Calculated properties

As measured, ScRh (Pm-3m) has a volume of 16.45 Å³/atom (diffraction). According to DFT-r2SCAN, B2 ScRh has a volume of 16.5 Å³/atom.
Experiment gives RhAsSe (pyrite type, Pa-3) a density of 8.16 g/cm³ (298 K, X-ray density). According to DFT-r2SCAN, RhAsSe (No. 29) has a shear modulus of 91.1 GPa, a Young's modulus of 225 GPa, a Poisson ratio of 0.24, a density of 8.01 g/cm³, a hydrostatic bulk modulus of 142 GPa and a universal anisotropy index of 0.26.
At the DFT-r2SCAN level, K2NiF4-type calcium orthogermanate shows a mean electron mass of 0.46 m_e.
According to DFT-r2SCAN, MgIr2Al (No. 123) has a volume of 13.9 Å³/atom.
According to r²SCAN+rVV10, Fr2RuBr6 (No. 225) has an energy of formation of -1.19 eV/atom.
At the DFT-r2SCAN level, AgPd2O3 (No. 164) shows a mean Bader basin volume (Ag) of 18.5 Å³, a mean Bader basin volume (Pd) of 13.2 Å³ and a mean Bader basin volume (O) of 11.7 Å³.
According to DFT-r2SCAN, KNaNbOF5 (Pna21) has a hole mass (along a) of 42 m_e.
At the DFT-r2SCAN level, FeNiCu2 (No. 160) shows a mean Bader basin volume (Fe) of 11.1 Å³, a mean Bader basin volume (Ni) of 11.4 Å³ and a mean Bader basin volume (Cu) of 11.4 Å³.